DFT results

Al2Mn3Si3O12 garnet by r2SCAN+U => maximum spin moment within an atomic sphere 4.36 μ_B, energy difference E_non-AM − EAM between the most stable non-altermagnetic and altermagnetic orders -0.4 meV per magnetic atom
CeCuAl3 [I4mm] by r²SCAN => maximum spin moment within an atomic sphere 0.90 μ_B; vs lab value: ordered moment = 0.28 μB (for Ce, the largest in an amplitude-modulated structure, below 2.7 K, by neutron diffraction, on a single crystal)
CrSiO2 [P2/c] by r2SCAN+U => maximum spin moment within an atomic sphere 2.41 μ_B
MgCuRbF6 [Imma] by r²SCAN => maximum spin moment within an atomic sphere 1.20 μ_B, mean spin splitting ⟨ΔEs⟩ of the filled bands (topmost 1 eV) 0.015 eV, avg. spin splitting (CBM to CBM + 1 eV) 0.003 eV, energy difference E_non-AM − EAM between the most stable non-altermagnetic and altermagnetic orders 1.5 meV per magnetic atom
UCrRbO6 [P21/c] by r2SCAN+U => maximum spin moment within an atomic sphere 0.80 μ_B, mean spin splitting ⟨ΔEs⟩ of the filled bands (topmost 1 eV) 0.010 eV, avg. spin splitting (CBM to CBM + 1 eV) 0.008 eV, energy difference E_non-AM − EAM between the most stable non-altermagnetic and altermagnetic orders 0.0 meV per magnetic atom
TaFeAs [Pnma] by r²SCAN => maximum spin moment within an atomic sphere 1.49 μ_B, energy difference E_non-AM − EAM between the most stable non-altermagnetic and altermagnetic orders -41 meV per magnetic atom
MnK2P4O12 [Cc] by r2SCAN+U => maximum spin moment within an atomic sphere 4.25 μ_B, mean spin splitting ⟨ΔEs⟩ of the filled bands (topmost 1 eV) 0.004 eV, avg. spin splitting (CBM to CBM + 1 eV) 0.004 eV, energy difference E_non-AM − EAM between the most stable non-altermagnetic and altermagnetic orders 0.0 meV per magnetic atom
TiAg2F7 [C2/c] by r²SCAN => maximum spin moment within an atomic sphere 0.31 μ_B, energy difference E_non-AM − EAM between the most stable non-altermagnetic and altermagnetic orders -79 meV per magnetic atom
IrFe3P2 [Pmc21] by r²SCAN => maximum spin moment within an atomic sphere 2.53 μ_B, energy difference E_non-AM − EAM between the most stable non-altermagnetic and altermagnetic orders -131 meV per magnetic atom
TiInBa2S5 [Cmc21] by r2SCAN+rVV10 => maximum spin moment within an atomic sphere 0.79 μ_B, mean spin splitting ⟨ΔEs⟩ of the filled bands (topmost 1 eV) 0.001 eV, avg. spin splitting (CBM to CBM + 1 eV) 0.006 eV, energy difference E_non-AM − EAM between the most stable non-altermagnetic and altermagnetic orders 0.0 meV per magnetic atom
Pd9NiCr2 [P4/mmm] by r²SCAN => maximum spin moment within an atomic sphere 3.38 μ_B
Al4Pt2Fe [R-3m] by r²SCAN => maximum spin moment within an atomic sphere 2.25 μ_B
PtPdV [Cmcm] by r²SCAN => maximum spin moment within an atomic sphere 1.36 μ_B
Gd2SiBr2 [P-3m1] by r2SCAN+rVV10 => maximum spin moment within an atomic sphere 7.04 μ_B
MoPuO6 [P21/c] by r2SCAN+U => maximum spin moment within an atomic sphere 1.63 μ_B, energy difference E_non-AM − EAM between the most stable non-altermagnetic and altermagnetic orders -0.8 meV per magnetic atom
RhCs2O3 [Cmcm] by r2SCAN+rVV10 => maximum spin moment within an atomic sphere 0.42 μ_B
Ni2EuSi2 [I4/mmm] by r²SCAN => maximum spin moment within an atomic sphere 6.65 μ_B
Mn3SrP2 [C2/m] by r²SCAN => maximum spin moment within an atomic sphere 3.54 μ_B
GdPdSb [P63mc] by r²SCAN => maximum spin moment within an atomic sphere 7.07 μ_B, energy difference E_non-AM − EAM between the most stable non-altermagnetic and altermagnetic orders -6.0 meV per magnetic atom
Mg2Y13 [P-1] by r²SCAN => maximum spin moment within an atomic sphere 0.37 μ_B
Mn5Hf [F-43m] by r²SCAN => maximum spin moment within an atomic sphere 3.87 μ_B
ScMn2Al4 [I4/mmm] by r²SCAN => maximum spin moment within an atomic sphere 2.99 μ_B
RhRbCsF6 [P3m1] by r²SCAN => maximum spin moment within an atomic sphere 0.59 μ_B
Ti2CuAu [P4/mmm] by r²SCAN => maximum spin moment within an atomic sphere 0.75 μ_B